DFT results

## In4AlP5 in R3m, on the lattice of In4AlAs5
HSE06 results
calculated lowest direct band-gap energy E_dir: 1.087 eV
experiment: Al0.2In0.8P (P63mc): band gap 1.8 eV (nanostructure, 300 K, broad cathodoluminescence peak assigned to the shell)

## PbBiVO5 in P-1, at 5 GPa
HSE06 results
calculated lowest direct band-gap energy E_dir: 3.901 eV

## Te2Se in P6_3mc, at 6 GPa
HISS results
calculated lowest direct band-gap energy E_dir: 0.578 eV

## NaKBr2 in Fm-3m
HSE06 results
calculated lowest direct band-gap energy E_dir: 4.812 eV

## SrZrPb2O7 in C2
HSE06 results
calculated lowest direct band-gap energy E_dir: 2.111 eV

## LiYI4 in C2/m
DD-PBE0+SOC results
calculated lowest direct band-gap energy E_dir: 3.648 eV

## NaLiZnSe2 in P3m1
mBJ results
calculated lowest direct band-gap energy E_dir: 2.667 eV

## ScInY2N4 in Cm
PBE0 results
calculated lowest direct band-gap energy E_dir: 3.022 eV

## vanadium pentafluoride in P4/n, at 6 GPa
HSE06+D3 results
remark: doubtful: two programs disagree under rVV10
calculated lowest direct band-gap energy E_dir: 5.386 eV

## Ba4Zr3PbO12 in Im-3m, -0.8% uniaxial strain along [111]
HSE06 results
calculated lowest direct band-gap energy E_dir: 4.084 eV
elastic strain energy: 0.658 meV/atom
σ (uniaxial, tension positive): -1.772 GPa

## YSc2GaN4 in Pmmm, on the lattice of YSc2InN4
HSE06 results
calculated lowest direct band-gap energy E_dir: 1.636 eV

## Ge2S3Se in Pm, +1% biaxial strain in the (100) plane
HSE06 results
calculated lowest direct band-gap energy E_dir: 1.094 eV